compound; space group; case; theory; computed band gap [eV]; experiment
Fe2MnSi; No. 225; ε_biax = +1.6% in the (110) plane; WC; 0.00; -
KSe4TeTl; No. 8; ε_biax = +2.4% in the (001) plane; HSE06; 1.43; -
BaPb2Te3; No. 164; same cell size and shape as BaSn2Te3; HSE06; 1.74; -
Ag3Mg3Zn2; No. 189; -; r2SCAN; 0.00; -
Cu3Au-type Ir3Ta; -; under 2 GPa pressure; vdW-DF-cx; 0.00; -
PtRh2YZr2; No. 139; -; PBEsol; 0.00; -
Al3Co2Ni; No. 123; -; vdW-DF3-opt2; 0.00; -
Hg2Zn3S3Te2; R3m; -; LDA; 0.00; -
Ba2N; No. 129; same cell size and shape as Ba2O; HSE06; 0.00; unstrained Ba2N (R-3m): band gap = 0 eV (metallic, no gap)
CaGeLa2N; No. 123; same cell size and shape as CaLa2SnN; HISS; 0.00; -
Ba4N2FI; R-3m; on the lattice of Ba4N2FBr; PBEsol0; 2.36; -
YAgSSe; Cmm2; -; HSE06; 1.85; -
CoRuTaZn; No. 216; -; r2SCAN; 0.00; -
SbSc4Te4; No. 12; -3% strain applied along the [001] axis; N12; 0.00; -
O4SiSn; No. 82; under 7.5 GPa pressure; HSE06; 4.80; -
GeSnV2Zr2; No. 74; -; HSE12s; 0.00; -
MoS3TeTi; No. 156; under 4 GPa pressure; SCAN+rVV10; 0.00; -
In2Al2P3As; R3m; -1.5% biaxial strain in the (0001) plane; HSE06; 1.32; -
TaMo4N5; Amm2; -; HSE06; 0.00; -
SSe3Sn4Te4; No. 8; -; HSE06+D3(BJ); 0.00; -
Ca2Hf3O8; No. 12; shear strain of +0.75% between the [100] and [010] directions; HSE06; 5.82; -
BeHgS2; Cm; -; HSE06; 2.08; -
AgBr2Cs3; No. 139; -; rSCAN; 1.88; -
C2N4NbZr5; No. 187; -; r2SCAN; 0.00; -